[SCAN] SnSiGe₄C₆ (space group Cm): theoretical band gap = 1.53 eV
[HSE06@PBE] LaSO (space group Cmce), (110) surface, 8.2 Å film: theoretical band gap = 3.00 eV; vs experiment: LaSO (Cmce): optical gap = 2.56 eV (the onset of absorption within the sulphur pairs, at an unstated temperature, by diffuse reflectance, on a powder)
[HSE06@PBE] Na2S (space group Pnma), (001) surface, 16.6 Å film: theoretical band gap = 2.90 eV
[HSE06 hybrid DFT] Al₄PAs₂Sb (space group Cm), (010) surface plane, 4.1 Å thick film: theoretical band gap = 2.52 eV
[PBE0@PBE] chalcopyrite ZnGeP₂, (110) surface plane, 5.8 Å thick film: theoretical band gap = 1.42 eV; vs experiment: bulk ZnGeP2 (I-42d): band gap = 2.0 eV (single crystal, absorption edge and electroreflectance)
[PBE0@PBE] As₄S₃Se₃ (space group Cm), 2D form, 1L nanosheet: theoretical band gap = 2.37 eV; vs experiment: bulk As4S3Se3 (amorphous): optical gap = 2.0 eV
[HSE06@PBE] Al₄Ga₄Sb₇As (space group R3m): theoretical band gap = 0.78 eV
[DFT-LDA] IrCo₃Mn₄Si₄ (space group Pm): theoretical band gap = 0.00 eV
[r2SCAN meta-GGA] Cd (space group I4/mmm), (110) surface plane, 13.6 Å thick film: theoretical band gap = 0.00 eV; vs experiment: bulk Cd (P63/mmc): band gap = 0 eV (a metal, no gap)
[GLLB-SC] Zn₂GeSiN₄ (space group Pc): theoretical band gap = 3.88 eV
[DFT (PBEsol)] Ag₂Pd (space group Immm): theoretical band gap = 0.00 eV
[DFT-LDA] W4SSe7 (space group Cm), sheet, 2 layers: theoretical band gap = 1.24 eV
[optB88-vdW] orthorhombic MgSiN₂, (010) surface plane, 16.2 Å thick film: theoretical band gap = 3.11 eV; vs experiment: bulk MgSiN2 (Pna21): band gap = 5.6 eV (X-ray emission and absorption)
[r2SCAN meta-GGA] MoNbAs₂ (space group Imm2), (100) surface plane, 6.7 Å thick film: theoretical band gap = 0.00 eV
[vdW-DF-cx] Ga₃InP₃As (space group Amm2): theoretical band gap = 0.42 eV
[HSE06 hybrid DFT] Sn₃HfSe₂S₆, 2D form: theoretical band gap = 1.40 eV
[DFT-LDA] Sn₃SiGeC₃ (space group P3m1): theoretical band gap = 0.00 eV
[HSE06@PBE] α-HgI2 (space group P42/nmc), sheet, 3 layers: theoretical band gap = 2.31 eV; vs experiment: bulk HgI2 (P42/nmc): band gap = 2.13 eV
[DFT (PBEsol)] wurtzite AlP (space group P63mc): theoretical band gap = 1.82 eV; vs experiment: AlP (zincblende, F-43m): band gap = 2.52 eV (300 K, indirect)
[rVV10] BiPd₂BaAs (space group P4mm): theoretical band gap = 0.00 eV
[DFT (PBEsol)] rutile HfO₂: theoretical band gap = 3.89 eV; vs experiment: HfO2 (monoclinic, P21/c): band gap = 5.7 eV
[DFT-LDA] θ-Al2O3 (space group C2/m), (100) surface, 17.4 Å film: theoretical band gap = 4.19 eV; vs experiment: bulk Al2O3 (θ, C2/m): band gap = 7.4 eV
[DFT-LDA] rhombohedral InSe (remark: doubtful: the gap is so narrow that the bands may be crossed or inverted): theoretical band gap = 0.10 eV; vs experiment: band gap = 1.32 eV (rhombohedral, indirect)
[B3LYP] InSc₂N₃ (space group I4/mmm): theoretical band gap = 2.06 eV
[DFT (PBEsol)] GaInSbAs (space group R3m), (112̄0) surface plane, 6.5 Å thick film: theoretical band gap = 0.18 eV
[rev-vdW-DF2] GeSb₂Te₄ (space group R3m), 2D form, 1L nanosheet: theoretical band gap = 0.38 eV
[WC] Ru (space group Fm3̄m), (111) surface plane, 6.6 Å thick film: theoretical band gap = 0.00 eV; vs experiment: bulk Ru (hexagonal, P63/mmc): band gap = 0 eV (a metal, no gap)
[HSE06@PBE] CdZnSeTe (space group P3m1), (11-20) surface, 4.3 Å film: theoretical band gap = 3.22 eV
[HSE06@PBE] rutile-type SiO₂, (100) surface plane, 10.6 Å thick film: theoretical band gap = 6.52 eV; vs experiment: bulk SiO2 (P42/mnm): optical gap = 8.75 eV (single crystal, 290 K, optical absorption threshold)
[HSE06@PBE] M-TaYO₄ (space group C2/c): theoretical band gap = 6.03 eV; vs experiment: optical gap = 5.0 eV (single crystal, absorption edge from Tauc plots of polarized transmittance)
[HSE06 hybrid DFT] ScInGe2O7 (space group C2): theoretical band gap = 4.46 eV
[DFT-LDA] BiNa₃, thin (101̄0)-oriented layer, t ≈ 9 Å, outermost Na atoms replaced with Li (remark: doubtful: the gap is so narrow that the bands may be crossed or inverted): theoretical band gap = 0.12 eV